Ni3Pb2Se2 shandite by MACE-MPA-0 (machine-learned potential) => V/N 19.4 Å3/atom [lab value: volume = 18.59 Å³/atom (diffraction)]
W2S3Se (Pmn21) by GFN1-xTB (tight binding) => V/N 17.5 Å3/atom
ordered HgTe0.5S0.5 (R-3m) by GGA-PBEsol => V/N 23.7 Å3/atom
Au4GaLa2Sb (R-3m) by GGA-PBEsol => V/N 22.1 Å3/atom